DFT results

Compound, Space group, Case, Theory, Remark, Result, experiment
hexagonal AlGaIn2O6, P-6m2, -, MACE-MPA-0 (machine-learned potential), -, volume 11.6 Å³ per atom, -
In3GaS4, I-42m, -, PBE, -, volume 25.2 Å³ per atom, -
orthorhombic Sn8AgPd, C222, -, MACE-MPA-0 (machine-learned potential), -, bulk modulus 49 GPa, -
Ga2AlPAs2, P3m1, "+1% biaxial strain in the (0001) plane, other dimensions held", MACE-MPA-0 (machine-learned potential), -, "energy relative to the unstrained cell 2.560 meV/atom; mean in-plane stress, positive in tension 1.773 GPa", -
tetragonal SnBaO2S, P4/mmm, -, RPBE, -, volume 19.6 Å³ per atom, -
orthorhombic ZnMnCdS3, Imm2, ε_biax = -1.5% in the (001) plane, PBEsol, -, volume 20.9 Å³ per atom, -
monoclinic Cd4MgBaSb4, P2/m, -, PET-OMat-S (machine-learned potential), -, bulk modulus 36 GPa, -
cubic Cu4ICl3, P-43m, ε_biax = -1% in the (111) plane, GFN1-xTB (tight binding), -, "hole mass (harmonic mean over directions) 1.894 m_e; energy relative to the unstrained cell 1.158 meV/atom; mean in-plane stress, positive in tension -0.817 GPa", -
hexagonal Tl2SbCl, P-6m2, -, rev-vdW-DF2, -, lattice constant a 3.511 Å; lattice constant c 23.09 Å; density 7.626 g/cm³; mean distance to the nearest neighbour 3.092 Å, -
monoclinic lead tellurite, P21/m, "+2% [010] uniaxial strain, lateral dimensions fixed", r²SCAN, -, mean distance to the nearest neighbour 2.000 Å; shortest distance from Pb to its first shell of neighbours 2.479 Å; longest distance from Pb to its first shell of neighbours 2.770 Å, -
tetragonal Ti5C2N3, I4/mmm, ε_biax = -0.5% in the (110) plane, revTPSS, -, density of states within about 0.2 eV of the Fermi level 0.323 states/eV per atom, -
tetragonal NaAsTe2, P4/mbm, under 3 GPa, PBEsol, -, density of states within about 0.2 eV of the Fermi level 0.552 states/eV per atom, -
rhombohedral potassium yttrium tetrafluoride, R-3m, [0001]–[1-100] shear strain: +1.5%, PBE, -, lowest optical phonon at the zone centre (negative if imaginary) 86.34 cm⁻¹, -
chalcopyrite BeSiN2, I-42d, -, MACE-MPA-0 (machine-learned potential), -, volume 8.5 Å³ per atom, BeSiN2 (Pna21): volume = 8.36 Å³/atom (diffraction)
KBiZrTiO6, Cm, -, WC, doubtful, mean electron mass 2.73 electron masses, -
cubic SnSi3C4, P-43m, uniaxial [111] strain of -3.6%, LDA, -, volume 11.0 Å³ per atom, -
Ti4VCN4, R3m, -0.75% biaxial strain in the (0001) plane, PBE, -, "density of states within about 0.2 eV of the Fermi level 0.475 states/eV per atom; energy relative to the unstrained cell 1.995 meV/atom; mean in-plane stress, positive in tension -4.278 GPa", -
monoclinic W2GeSi3, P2/m, -, SCAN, doubtful: it includes the strain energy of another functional's geometry, energy of formation -0.18 eV per atom, -
orthorhombic ZnCdMg6S8, Cmmm, -, MACE-MPA-0 (machine-learned potential), -, lowest optical phonon at the zone centre (negative if imaginary) 54.37 cm⁻¹, -
hexagonal FeBN2, P-6m2, -, rev-vdW-DF2, -, lattice constant a 2.822 Å; lattice constant c 6.191 Å; density 3.681 g/cm³; mean distance to the nearest neighbour 1.630 Å, -
ErCoAuB2, I-4m2, -, r²SCAN, -, net moment 0.78 μB per atom, -
hexagonal VMoS4, P-6m2, -3.6% biaxial (0001) strain at constant perpendicular cell length, PBE+D3(BJ), -, "density of states within about 0.2 eV of the Fermi level 0.393 states/eV per atom; spin polarisation near the Fermi level -13.73 %; largest spin moment on one atom 0.371 μB; energy relative to the unstrained cell 37.22 meV/atom; mean in-plane stress, positive in tension -10.52 GPa", -
WS3, P4/ncc, at 3 GPa, PBEsol, -, volume 20.7 Å³ per atom, -
Ag5NiSn2, Pmm2, at 12 GPa, WC, -, density of states within about 0.2 eV of the Fermi level 0.315 states/eV per atom, -